Simulation summary

compound & symmetry & system & functional & remark & calculated band gap [eV] & measured \\
\hline
TaVO$_4$ & Cmc2$_1$ & - & PBEsol & - & 0.66 & - \\
Al$_2$LuYO$_6$ & P-3m1 & (10-10) plane strained biaxially by -0.8% & AM05 & - & 3.49 & - \\
TaBiSr$_2$O$_6$ & Pmm2 & pressure: 2 GPa & HSE06 & - & 2.70 & - \\
B$_2$NP & P-4m2 & - & r2SCAN & - & 0.70 & - \\
wurtzite aluminum nitride & P6$_3$mc & -2.4% (0001) biaxial strain, out-of-plane dimension fixed & AM05 & - & 4.83 & unstrained AlN (P63mc): band gap = 6.02 eV (298 K, direct) \\
NaF & Fm-3m & on the lattice of AgF & WC+SOC & - & 5.23 & unstrained NaF (phase not stated): band gap = 11.5 eV (single crystal, direct) \\
NaBiTeSe & P3m1 & P3m1 order with 33% unlike pairs & r2SCAN & - & 0.97 & - \\
Sn4SeTe3 & P4/mmm & -4.5% biaxial strain in the (001) plane & HSE06 & doubtful: the step to a band edge, which was taken from another method's bands, may not hold here & 0.00 & - \\
Al$_5$P$_2$As$_3$ & Imm2 & fixed Ga$_5$P$_2$As$_3$ cell & HSEsol & - & 2.00 & - \\
ScNbO4 & P-4m2 & at 12 GPa & mBJ & - & 2.89 & ScNbO4 (monoclinic wolframite-type, P2/c) at ambient pressure: band gap = 4.8 eV (powder, UV-vis diffuse reflectance) \\
In$_4$As$_3$Sb & Pmm2 & - & PBEsol+D3 & - & 0.00 & - \\
powellite (calcium molybdate) & - & - & PBE & - & 3.34 & band gap = 4.5 eV (tetragonal scheelite, single crystal, optical absorption) \\